First-principles data

Within HSE06, alpha-AlF₃ (temperature: 300) is found to have a κ_ph at 300 K along the most thermally conductive direction, from the BTE at the HSE06 level of 20.27 W m⁻¹ K⁻¹, an orientation-averaged phonon thermal conductivity at 300 K excluding phonon-isotope scattering (BTE with the HSE06 hybrid functional) of 17.98 W m⁻¹ K⁻¹, a 4ph share of the total scattering rate of heat-carrying phonons at 300 K (HSE06 phonon BTE) of 8.7 %, a mean free path above which phonons carry half of the heat at 300 K (Boltzmann transport, HSE06) of 9.3 nm, a lattice thermal conductivity κ_a at 300 K (Boltzmann transport, HSE06 hybrid functional) of 16.83 W m⁻¹ K⁻¹ and a κ_lat along the b axis at 300 K from the phonon Boltzmann equation in HSE06 of 16.83 W m⁻¹ K⁻¹. In experiments on AlF3 (phase not stated), the thermal conductivity is 0.31 W/(m K) (cross-plane, 0.194-0.544 um film on sapphire).
Within r2SCAN+rVV10, CdP [Pbca] is found to have a calculated density of 5.61 g/cm³, an energy relative to competing phases of 13 meV atom⁻¹ and an atomization energy per atom of 2.57 eV per atom.
Ge₂SeS [Pmc2₁] was studied in rev-vdW-DF2, where its magnetic moment equals 0.00 Bohr magnetons per atom.
Within PBEsol, Li5Sc2Ti6C3 [R-3m] is found to have a volume per atom of 16.5 Å3/atom.
V₂MoC₃ [P6₃/mmc] was studied in r2SCAN, where its calculated density equals 6.82 g/cm³, its energy relative to competing phases equals 40 meV atom⁻¹, its atomization energy per atom equals 6.72 eV per atom and its total density of states (TDOS) at E_F equals 0.27 per eV per atom.
W₃MoC₃ [P6₃mc] was studied in r2SCAN, where its volume per atom equals 11.3 Å3/atom.
LiAl₂NbN₄ [P2/m] (start: HSE06) was studied in G0W0@HSE06 with spin-orbit coupling, where its classification margin from one-shot GW equals 0.51 eV and its signed inversion gap at the G0W0 level (negative when bands are inverted) equals 0.51 eV.
The (11-23) surface of Li₂Te [P6₃/mmc] was studied in r2SCAN+rVV10, where its specific surface energy equals 0.33 J m-2.
BiIn2Se4 [Imma] was studied in r2SCAN+rVV10, where its shear modulus equals 9 GPa and its modulus of elasticity equals 26 GPa.
Within r2SCAN+rVV10, at 300 K with vibrations, NaC₄ [Immm] is found to have a V(300 K) from r2SCAN with phonon contributions of 15.93 Å3/atom.
Ag₄CuI₅ [P-1] was studied in r2SCAN+rVV10, harmonic, where its 1D u_rms(Ag) at 298 K (r2SCAN+rVV10) equals 0.213 angstrom.
Within r2SCAN+U, Li₁₅Cu₉Ti₈Ge₄O₃₆ [P-1] is found to have a K_0 of 115 GPa.
Within r2SCAN, CaLa₂Bi₂HfO₄ [Amm2] is found to have a minimum plasma energy over polarizations of 0.24 eV, an ω_p,mid/ω_p,max (principal values) of 1, an α_sol (flat surface) of 52 %, a visible light transmission (VLT) at 10 nm film thickness of 83 %, a −Re(ε)/Im(ε) at a wavelength of 633 nm of 0.00 and a R at 633 nm of 31 %.
Within r2SCAN, the (311) surface of double perovskite Sr₂AlTaO₆ [Fm-3m] is found to have a valence band maximum below the vacuum level of 5.15 eV.
LiAlTiO4 [Pnma] was studied in r2SCANh, where its electronic contribution to the dielectric constant equals 4.08, its lowest Γ-point optical vibrational wavenumber equals 125 1/cm and its maximum phonon frequency ω_max at Γ (with NAC) equals 901 1/cm.
TcAlGe [P4/mmm] was studied in r2SCAN, where its volume per atom equals 14.2 Å3/atom.
Within first-order quasi-harmonic phonons in HSE06 (with r2SCAN's k-mesh correction), Mg₃Ta₆O₁₁ [P-3m1] is found to have a quasi-harmonic atomic volume at 300 K (HSE06) of 11.87 Å3/atom and an absolute ratio of negative- to positive-Grüneisen mode contributions to thermal expansion at 300 K (HSE06) of 0.00 %.
Within r2SCAN, MgNi2Sb [Fm-3m] is found to have a volume per atom of 14.3 Å3/atom. In experiments on it, the volume is 13.84 Å³/atom (diffraction).
CdAlSbTe [Cc] was studied in r2SCAN+rVV10, where its formation energy from the elements equals -0.34 eV per atom.
Within r2SCAN, CoRhSe₃ [Pna2₁] is found to have a formation energy from the elements of -0.39 eV per atom.
Within HSE06, Ca₂PdV₂O₈ [P-1] is found to have a theoretical E_gap of 3.40 eV.
Be₂SiS₄ [P-42m] was studied in r2SCAN+rVV10, where its theoretical E_gap equals 2.53 eV.
Be₅CO₅ [Cm] was studied in DD-r2SCANH, where its theoretical E_gap equals 1.93 eV.
Within r2SCAN, Li₂PdAg₂ [R-3m] is found to have a calculated density of 7.24 g/cm³, an energy relative to competing phases of 30 meV atom⁻¹, an atomization energy per atom of 2.81 eV per atom and a total density of states (TDOS) at E_F of 0.27 per eV per atom.
Y₄Ta₁₉Bi₄Sb₆O₄ [P1] was studied in r2SCAN+rVV10, where its calculated density equals 12.63 g/cm³, its energy relative to competing phases equals 132 meV atom⁻¹, its atomization energy per atom equals 6.59 eV per atom and its total density of states (TDOS) at E_F equals 0.30 per eV per atom.
Bi₂O₂ICl [P4mm] was studied in r2SCAN+rVV10, where its magnetic moment equals 0.00 Bohr magnetons per atom.
Within r2SCAN, Zn₁₆Zr₁₅TiN₃₂ [Pm] is found to have a formation energy from the elements of -1.07 eV per atom.
The (100) surface of BaSrAuSb [P4/nmm] was studied in r2SCAN, where its specific surface energy equals 0.53 J m-2.
Within r2SCANh, ZnTa₂O₆ [Pbcn] (remark: without LO-TO splitting) is found to have a highest-frequency Γ mode without LO–TO splitting of 910 1/cm.
Within HSE06, BeB₂C₂ [Pmmn] is found to have a magnetic moment of 0.00 Bohr magnetons per atom.
Sc₃Ni₂Os₄ [I4₁/amd] was studied in r2SCAN, where its magnetic moment equals 0.00 Bohr magnetons per atom.
NiGaAlO₄ [Imma] was studied in r2SCAN+U+rVV10, where its volume per atom equals 9.6 Å3/atom.